BiSb$_{3}$Te$_{6}$ (Cm), two-dimensional structure, 2L
functional: PBE+D3(BJ)
EA: 4.33 eV

anatase TiO$_{2}$ (I4$_{1}$/amd), (110) face, film 4.0 angstroms in thickness
functional: PBEsol
EA: 4.14 eV
measured: TiO2 (anatase, I41/amd): electron affinity = 3.9 eV

GaAlO$_{3}$ (R$\bar{3}$), (0001) face, film 13.4 angstroms in thickness
functional: HSE06@PBE
EA: 2.62 eV

ordered Hf$_{0.5}$Zr$_{0.5}$O$_{2}$ (Cmmm), (010) face, film 13.8 angstroms in thickness
functional: HSE06@PBE
EA: 3.16 eV

r-BN (R3m), sheet, 2 layers
functional: rev-vdW-DF2
remark: doubtful
EA: 1.44 eV
measured: BN (cubic, F-43m): electron affinity = -0.3 eV

BiSbTe3, sheet
functional: PBE
EA: 4.24 eV

matlockite-type BaFCl (P4/nmm), (100) surface, 4.3 Å film
functional: PBEsol
EA: 1.63 eV

ordered AlSe$_{0.5}$S$_{0.5}$, two-dimensional structure
functional: PBE
remark: doubtful
EA: 4.19 eV

In2PSb (R3m), (11-20) surface, 6.6 Å film
functional: PW91
EA: 4.27 eV

ordered In$_{0.5}$Ga$_{0.5}$Te (P6$_{3}$mc), two-dimensional structure, 1 layer thick
functional: PBE+D3(BJ)
remark: doubtful
EA: 3.87 eV

ordered AlP$_{0.4}$As$_{0.6}$ (R3m), (11$\bar{2}$0) face, film 7.9 angstroms in thickness
functional: HSE06
EA: 4.03 eV

CdZnSeTe (R3m), (11$\bar{2}$0) face, film 10.9 angstroms in thickness
functional: PBE
EA: 4.13 eV

ordered Cd$_{0.5}$Zn$_{0.5}$O (P3m1), (11$\bar{2}$0) face, film 6.8 angstroms in thickness
functional: LDA
EA: 5.01 eV

HfSnO$_{4}$ (P$\bar{4}$2$_{1}$m), (100) face, film 9.7 angstroms in thickness
functional: PBEsol
EA: 5.59 eV

ZnBi (Pbca), (001) face, film 4.1 angstroms in thickness
functional: r2SCAN
EA: 3.39 eV

BiGaO$_{3}$ (R3c), (11$\bar{2}$0) face, film 8.3 angstroms in thickness
functional: PBEsol+D3
EA: 4.11 eV

ordered Mg$_{0.5}$Zn$_{0.5}$O (Pmn2$_{1}$), (100) face, film 9.8 angstroms in thickness
functional: r2SCAN+D3(BJ)
EA: 3.32 eV

LuTaO4 (P2/c), (001) surface, 7.9 Å film
functional: PBE+rVV10L
EA: 3.18 eV

ordered Ga$_{0.5}$Al$_{0.5}$N (P4/mmm), (110) face, film 4.1 angstroms in thickness
functional: r2SCAN+SOC
EA: 2.98 eV

Ca$_{2}$Zn$_{2}$S$_{3}$Se (P3m1), (11$\bar{2}$0) face, film 4.2 angstroms in thickness
functional: HSE06@PBE
EA: 2.60 eV

ZnSnBr$_{6}$ (R3), two-dimensional structure, 3L
functional: LDA
remark: doubtful
EA: 5.55 eV

Li$_{2}$TaNbO$_{6}$ (Amm2), (010) face, film 13.1 angstroms in thickness
functional: PBE
EA: 4.36 eV

SnS$_{2}$ (Fd$\bar{3}$m), (001) face, film 5.2 angstroms in thickness
functional: HSE06@PBE
EA: 4.40 eV
measured: SnS2 (2H polytype, hexagonal layered, P-3m1): electron affinity = 4.16 eV (single crystal, (001) face, 300 K, IPES and XPS secondary electron cut-off)

WSSe, two-dimensional structure
functional: r2SCAN
remark: doubtful
EA: 3.28 eV